- Cu3Cs3Sb2 in C2/m: HSEsol V/N 35.9 Å³/atom
- CrAlSbO6 in C2/m: r²SCAN+U V/N 10.0 Å³/atom
- Heusler ScNi2Sn in Fm-3m: PBE V/N 15.4 Å³/atom; vs measured: volume = 15.10 Å³/atom (diffraction)
- ferrous oxide in C2/m: r²SCAN+U V/N 18.4 Å³/atom; vs measured: FeO (R-3m): volume = 10.07 Å³/atom (8 K, diffraction)
- MoCr3O8 in P21/c: r²SCAN+U V/N 10.1 Å³/atom
- CuBiSe2 in Pnma: r²SCAN+D4 V/N 24.7 Å³/atom
- Mn6GeSbO12 in R3: r2SCAN V/N 10.8 Å³/atom
- Rb2SrBr2Cl2 in I212121, no spin: r²SCAN+rVV10 V/N 31.3 Å³/atom
- MnAg2Cs2Te4 in I-4m2: r²SCAN+rVV10 V/N 33.3 Å³/atom
- HeLaOBr in P4/nmm: r²SCAN+rVV10 V/N 23.7 Å³/atom
- RhMn2Cl6 in Pnnm: r²SCAN+rVV10 V/N 21.3 Å³/atom
- BeSrSiO4 in P63: r2SCAN V/N 12.0 Å³/atom
- NbGdN2S in P3m1: PBE V/N 15.3 Å³/atom
- Mn3Co2O8 in P63mc: r²SCAN+U V/N 10.2 Å³/atom; vs measured: Mn3Co2O8 (Pmn21): volume = 10.16 Å³/atom (diffraction)
- Zn3NiGd2 in Pmc21: PBE V/N 19.4 Å³/atom
- α-ruthenium tetraphosphide: r2SCAN V/N 16.4 Å³/atom; vs measured: RuP4 (P-1): volume = 15.44 Å³/atom (diffraction)